* CuTe₂Br (P2₁/c): PBE+D3(BJ) mass per unit volume 6.020 g/cm3, avg. NN distance r_NN 2.507 angstrom, lattice constant a 8.410 angstrom, b lattice parameter 4.788 angstrom, unit-cell edge length c 12.25 angstrom, angle β between the conventional lattice vectors a and c 116.9 degrees [measured: a = 8.345, b = 4.928, c = 15.733 Å (single crystal, 293 K, single-crystal X-ray diffraction, on the paper's own axes)]
* SnSi2O6 (C2): PBE0@PBE calculated band-gap energy 6.00 eV
* TiMo (R3̄m): LAK electronic DOS in a window of about ±0.2 eV centered on the Fermi energy 1.068 states/eV per atom, average Fermi velocity 4.276 10⁵ m/s
* AuCu₂AsSe₃S (Cm), +3% [001] uniaxial strain: PET-OMAD-S (machine-learned potential) strain-induced change in total energy 1.565 meV/atom, applied uniaxial stress (σ > 0 for tension) 0.773 GPa